Simulation summary

When the orthorhombic Ti₄Fe₂As₃(131) surface (space group Amm2) (without spin polarization) is calculated with r2SCAN, the specific surface energy is 1.43 J m⁻².

When Ba2PdAl (space group R3m) is calculated with optB86b-vdW, the ρ is 4.56 g cm⁻³, the E_hull (compound itself excluded from the hull) is 31 meV atom⁻¹ and the density of states at the Fermi level is 1.20 per eV per atom.

We ran HSE06 on triclinic RuSi₄P₄ (space group P1) and found that its calculated smallest direct band-gap energy E_g,dir is 2.42 eV, its calculated E_gap with SO coupling is 2.19 eV, its ρ is 3.74 g cm⁻³ and its E_hull (compound itself excluded from the hull) is -80 meV atom⁻¹. Measurements on it find a band gap of 1.9 eV (powder, diffuse reflectance).

We ran r2SCAN on the B20 iron germanide(111) surface and found that its specific surface energy is 1.27 J m⁻².

We ran the study of a defect (r2SCAN+rVV10, against HSE06's band edges) on Te at the Bi position in tetragonal Sr₄Bi₂O (space group I4mm) and found that its defect formation energy (DFE) with E_F at the center of the band gap, under defect-favoring growth conditions is -0.27 eV and its defect formation energy at mid-gap on the lowest-energy site under the most favorable growth conditions is -0.27 eV.

When a neutral Be vacancy defect in tetragonal Ca₂BeN₂ (space group I4/mmm) (μ_Be at the Be-rich limit) is calculated with r2SCAN, the defect formation energy is 4.74 eV.

When monoclinic VO(AsO₄) (vanadyl arsenate) (space group P2₁/c) is calculated with r2SCAN, the V/N is 12.2 Å3/atom. As measured, it has a volume of 11.92 Å³/atom (298 K, diffraction).

We ran r2SCAN on the triclinic CaHf₁₅O₃₁(011) surface (space group P1) and found that its adsorption energy of atomic hydrogen on a surface anion is -0.20 eV.

When triclinic BeSi₁₂O₂₄ (space group P1) (without spin polarization) is calculated with r2SCAN, the formation enthalpy is -2.87 eV atom⁻¹.

We ran HSE06 on monoclinic FeTaSe₃ (space group P2₁/m) and found that its calculated bandgap is 0.00 eV.

We ran r2SCAN on orthorhombic Nb₃₆RhSi₂₃ (space group Pmm2) and found that its elastic shear modulus is 120 GPa and its Young's modulus is 300 GPa.

We ran r2SCAN on the rhombohedral Ge₃Te₄(101̄7) surface (space group R3̄m) and found that its specific surface energy is 0.15 J m⁻².

We ran r2SCAN on monoclinic CsLaP₂S₆ (space group P2₁/c) and found that its formation enthalpy is -1.21 eV atom⁻¹.

We ran HSE06 on Ag2InF6 (space group P42/mnm) and found that its highest magnetic moment on any atom is 0.35 μB, its magnetisation μ_0M is 0.08 T and its ferromagnetic stabilization energy relative to the lowest competing magnetic order is 14 meV per magnetic atom.

When inverse spinel NiFe2O4 (space group Imma) is calculated with r2SCAN+U+rVV10, the elastic shear modulus is 75 GPa and the Young's modulus is 200 GPa. Measurements on NiFe2O4 (Fd-3m) find a Young's modulus of 180 GPa. Measurements on NiFe2O4 (trevorite, Fd-3m) find a shear modulus of 71.3 GPa (ultrasonic).

When triclinic ordered Cu₃PTe₀.₁₂₅Se₂S₁.₈₇₅ (space group P1) is calculated with r2SCANh, the V/N is 19.0 Å3/atom.